[r²SCAN] H2MnFeO4 (space group Pmc2_1): atomic volume = 8.4 Å3/atom
[r²SCAN+rVV10] B2 RuTi (space group Pm-3m): atomic volume = 14.4 Å3/atom [expt.: volume 14.42 Å³/atom (diffraction)]
[r²SCAN] Sc2In3AlN6 (space group Pm), +1% uniaxial strain along [100]: atomic volume = 11.6 Å3/atom
[GFN1-xTB (tight binding)] BN (space group Fmm2), -2% uniaxial strain along [010]: atomic volume = 9.1 Å3/atom [expt.: unstrained BN (F-43m): volume 5.91 Å³/atom (diffraction)]
[MACE-MPA-0+D3(BJ) (machine-learned potential)] LaAlH6 (space group R-3m): atomic volume = 9.4 Å3/atom
[GGA-PBE] ScInAl2O6 (space group R3), -4.5% uniaxial strain along [0001]: atomic volume = 10.0 Å3/atom
[MACE-MPA-0 (machine-learned potential)] Ru3Pt (space group Pmm2): atomic volume = 14.1 Å3/atom
[r²SCAN+rVV10] CuSn2ZnO4 (space group P4mm): atomic volume = 14.1 Å3/atom